Calculated properties

Within r²SCAN, the (010) face of Ti2HfCN2 (space group No. 44) (8.7 Å thick film) is found to have a surface energy σ of 1.57 J m⁻². Within GGA-PBE, the (11-20) face of ordered CdSe0.5Te0.5 (space group No. 156) (6.8 Å thick film) is found to have a surface energy σ of 0.20 J m⁻². Within MACE-MPA-0 (machine-learned potential), MgCd2ZnSe4 (space group I-4) is found to have a Voigt–Reuss–Hill shear modulus of 16.65 GPa, a VRH Young's modulus of 44.38 GPa, a C11 of 56.97 GPa, a C12 of 37.99 GPa, a C13 of 38.00 GPa and a C33 of 56.60 GPa. A neutral missing F atom in Y2H6P3F3 (space group No. 150) (simulation box of 42 atoms) was studied in HSE06@PBE, where its calculated widest gap in the density of states around EF equals 2.024 eV, its calculated energy of the lowest unoccupied state relative to the highest occupied state equals 1.312 eV, its net μ_spin per cell equals 1 μ_B and its maximum atom-resolved spin moment equals 0.098 μ_B. The (11-20) face of IrCo (space group No. 166) (4.0 Å thick film) was studied in GGA-PBE (remark: not the ground state), where its workfunction equals 4.56 eV. Ce substituting for La in LaAgO2 (space group R-3m) (1 in 7) was studied in GGA-PBE, where its substitutional energy equals 0.27 eV. scheelite SrWO4 (space group I41/a) was studied in GGA-PBEsol, where its unit-cell parameter a equals 5.406 Å and its unit cell dimension c equals 11.84 Å. When SrWO4 (I41/a) is measured, a = 5.408, c = 11.932 Å (scheelite). Within HSE06@PBE, the (11-20) face of ordered Cd0.25Zn0.75S (space group No. 156) (9.8 Å thick film) is found to have a calculated minimum direct band gap of 3.191 eV. In the lab, Cd0.25Zn0.75S (alloy, P63mc) shows a band gap of 3.2 eV (film, optical absorption). rock-salt PbTe (space group Fm-3m) was studied in PET-OMat-S (machine-learned potential), where its mean atomic volume equals 35.5 A^3/atom. Experimentally, PbTe (Fm-3m) has a volume of 33.90 Å³/atom (diffraction). Within GGA-PBE, a neutral missing Co atom (site 1 of 2) in orthorhombic Co2Si (24-atom cell, Si-rich growth conditions) is found to have a formation enthalpy of 0.45 eV. A (100) film of Y2AlSnGe2 (about 10 Å thick (on the ordered crystal's own axes), with Lu for the outermost Y) was studied in GGA-PBEsol, where its calculated VBM–CBM gap equals 0.00 eV. A thin (001)-oriented layer of Mo2Fe (~13 Å thick ({110} of the parent cubic lattice), outermost Mo replaced by Re) was studied in PW91, where its workfunction equals 5.33 eV. The (111) face of face-centered cubic Cu (12.6 Å thick film) was studied in GGA-PBE, where its mean nearest-neighbour distance equals 2.558 Å, its slab thickness between the outermost nuclei equals 10.46 Å and its minimum distance between any two atoms equals 2.557 Å. LuNaSSe (space group No. 109) was studied in GGA-PBE, where its formation energy from the elements equals -1.68 eV per atom. Within GGA-PBE, the (100) surface of AgLiS (space group Cmcm) (4.5 Å film) (remark: doubtful: it includes the strain energy of another functional's geometry) is found to have a surface energy σ of 0.33 J m⁻². Within GGA-PBEsol, the (100) face of FeB-type ZrGe (7.0 Å thick film) is found to have a calculated VBM–CBM gap of 0.00 eV. In the lab, bulk ZrGe (Pnma) shows a band gap of 0 eV (metallic, no gap). Within PET-MAD-S 1.6 (machine-learned potential), the (11-20) surface of K2PtC2 (space group P-3m1) (7.8 Å film) is found to have a surface energy σ of 0.47 J m⁻². Within GGA-PBE, the (001) surface of Sr2HfZrO6 (space group P21/c) (8.8 Å film) is found to have a surface energy σ of 1.17 J m⁻². Within HSE, RhCuF8 (space group No. 44) is found to have a magnetic moment per atom of 0.20 μB per atom. Within r²SCAN, tetragonal Nb5Ge3 is found to have a N(E) within ~0.4 eV of EF of 0.403 states/eV per atom. The (010) face of Ni3AgZn4 (space group No. 65) (18.0 Å thick film) was studied in GGA-PBEsol, where its calculated VBM–CBM gap equals 0.00 eV. A two-dimensional (2D) nanosheet of MoSeS (space group No. 164) (4-layer stack) was studied in PBE+D3(BJ), where its valence band maximum below the vacuum level equals 5.31 eV. The (110) face of SrAg2 (space group No. 74) (8.2 Å thick film) was studied in GGA-PBE, where its workfunction equals 3.24 eV. Within GGA-PBE, neutral antisite As on the Mn sublattice in SrMn2As2 (space group No. 164) (-1.6% biaxial epitaxial strain on (0001) (ordered-phase indexing), 30-atom simulation cell, elemental phases as reference) is found to have a formation enthalpy of 1.30 eV. Within r²SCAN, a two-dimensional (2D) nanosheet of PbSnO2 (space group No. 99) (3-layer stack) (remark: doubtful) is found to have a CBM depth below vacuum of 1.53 eV. Within GGA-PBE, zinc-blende GaP is found to have a mean atomic volume of 21.3 A^3/atom. Experiment gives it a volume of 20.24 Å³/atom (diffraction). TiMoN (space group No. 109) was studied in GGA-PBEsol, where its mean atomic volume equals 11.8 A^3/atom. AuCu2I3 (space group P3m1) was studied in GGA-PBEsol, where its calculated widest gap in the density of states around EF equals 0.505 eV and its calculated energy of the lowest unoccupied state relative to the highest occupied state equals 0.505 eV. Within PBEsol+D3, the (100) surface of NaLiAl2Se4 (space group C2221) (9.1 Å film) is found to have a valence band maximum below the vacuum level of 4.69 eV. Within GGA-PBE, BiSbSeTe2 (space group No. 11) (remark: doubtful: it includes the strain energy of another functional's geometry) is found to have a formation energy from the elements of -0.21 eV per atom. Within rVV10, a two-dimensional (2D) nanosheet of H2CrO2 (space group No. 36) (2-layer stack) (remark: not the ground state) is found to have a maximum atom-resolved spin moment of 2.973 μ_B. Within MACE-MPA-0+D3(BJ) (machine-learned potential), the (11-20) surface of Mg2CdZnO4 (space group P3m1) (5.0 Å film) is found to have a surface energy σ of 1.31 J m⁻².